rock-salt TaC (Fm-3m): calculated and measured properties

### C12
| source | value | notes |
|---|---|---|
| revPBE | 124 GPa | calculated |
| SevenNet-0 (machine-learned potential) | 168.6 GPa | calculated |
| PBE | 126.1 GPa | calculated |
| HSE06+D3 | 124 GPa | calculated |
| PBE0 | 124 GPa | calculated |
| optB88-vdW | 127 GPa | calculated |
| B3LYP | 149 GPa | calculated |
| PBEsol | 131.5 GPa | calculated |
| LDA | 134.1 GPa | calculated |
| HSE06 | 130.9 GPa | calculated |
| r²SCAN | 136 GPa | calculated |
| revTPSS | 120 GPa | calculated |
| vdW-DF-cx | 125 GPa | calculated |
| OFR2 | 133 GPa | calculated |
| measured | 150 GPa | B1, single crystal, neutron data |

### Poisson's ratio
| source | value | notes |
|---|---|---|
| PBE | 0.225 | calculated |
| PBEsol | 0.228 | calculated |
| PBE0 | 0.217 | calculated |
| HSE06+D3 | 0.213 | calculated |
| LDA | 0.228 | calculated |
| rVV10 | 0.229 | calculated |
| SevenNet-l3i5 (machine-learned potential) | 0.293 | calculated |
| WC | 0.227 | calculated |
| CHGNet 0.3.0 (machine-learned potential) | 0.404 | calculated |
| r²SCAN | 0.223 | calculated |
| optB88-vdW | 0.228 | calculated |
| PBE+D3 | 0.223 | calculated |
| HSE06 | 0.216 | calculated |
| MACE-MPA-0 (machine-learned potential) | 0.266 | calculated |
| measured | 0.24 | experiment of Brown et al. 1966 |
| measured | 0.25 | - |

### Debye temperature
| source | value | notes |
|---|---|---|
| LDA | 598.4 K | calculated |
| r²SCAN | 591.7 K | calculated |
| WC | 581 K | calculated |
| PBE | 580.1 K | calculated |
| PET-OMAD-S (machine-learned potential) | 488.4 K | calculated |
| SCAN | 590.5 K | calculated |
| LAK | 588.6 K | calculated |
| rev-vdW-DF2 | 589.4 K | calculated |
| AM05 | 592.9 K | calculated |
| MACE-MPA-0 (machine-learned potential) | 571.9 K | calculated |
| PET-MAD-S 1.6 (machine-learned potential) | 463.9 K | calculated |
| SevenNet-l3i5 (machine-learned potential) | 491.9 K | calculated |
| PBEsol | 589.7 K | calculated |
| HSE06 | 607.5 K | calculated |
| measured | 489 K | calorimetric, computed per mole of metal atoms only, low-temperature specific heat |
| measured | 616 K | calorimetric, per gram-atom of alloy, low-temperature heat capacity |
| measured | 590 K | rock salt, powder, calorimetric, specific heat |
| measured | 573 K | from elastic constants, per gram-atom of alloy |

### Superconducting temperature
| source | value | notes |
|---|---|---|
| isotropic Eliashberg theory in PBEsol | 7.4 K | calculated |
| PBEsol + SOC, by Allen and Dynes formula | 9.5 K | calculated |
| anisotropic Eliashberg theory in PBEsol | 7.6 K | calculated |
| PBEsol + SOC | 7.9 K | calculated |
| r2SCAN, by Allen and Dynes formula | 13 K | calculated |
| anisotropic Eliashberg theory in r2SCAN | 11.7 K | calculated |
| r2SCAN, by McMillan's formula | 13 K | calculated |
| isotropic Eliashberg theory in r2SCAN | 11.4 K | calculated |
| r²SCAN | 11 K | calculated |
| PBEsol + SOC, by McMillan's formula | 9.1 K | calculated |
| measured | 10.4 K | NaCl type, 0.5% vacancies |
| measured | 10.2 K | stoichiometric TaC1.00, inductive method |

### Young's modulus
| source | value | notes |
|---|---|---|
| revPBE | 526 GPa | calculated |
| MS2 | 568.4 GPa | calculated |
| r2SCANh | 590 GPa | calculated |
| LDA | 588.7 GPa | calculated |
| vdW-DF3-opt2 | 552 GPa | calculated |
| PBE | 540.8 GPa | calculated |
| HSE06 | 600.4 GPa | calculated |
| PET-OMAD-S (machine-learned potential) | 400.9 GPa | calculated |
| PET-OMat-S (machine-learned potential) | 452.4 GPa | calculated |
| r²SCAN | 567 GPa | calculated |
| PBEsol | 566.6 GPa | calculated |
| PBE0 | 603 GPa | calculated |
| HSEsol | 623 GPa | calculated |
| revTPSS | 564 GPa | calculated |
| measured | 537 GPa | room-temperature experiment of Brown et al. 1966 |
| measured | 560 GPa | - |

### Volume
| source | value | notes |
|---|---|---|
| SevenNet-l3i5 (machine-learned potential) | 11.25 Å³/atom | calculated |
| r2SCAN+SOC | 11.09 Å³/atom | calculated |
| LDA | 10.75 Å³/atom | calculated |
| PBE0 | 11 Å³/atom | calculated |
| PBEsol | 10.95 Å³/atom | calculated |
| revPBE+D3 | 10.88 Å³/atom | calculated |
| r²SCAN | 11.11 Å³/atom | calculated |
| vdW-DF-cx | 11.05 Å³/atom | calculated |
| HSE06 | 11.01 Å³/atom | calculated |
| optB88-vdW | 11.16 Å³/atom | calculated |
| r2SCAN+D3 | 11 Å³/atom | calculated |
| revTPSS | 11 Å³/atom | calculated |
| PBE | 11.22 Å³/atom | calculated |
| vdW-DF2 | 11.81 Å³/atom | calculated |
| measured | 11.04 Å³/atom | diffraction |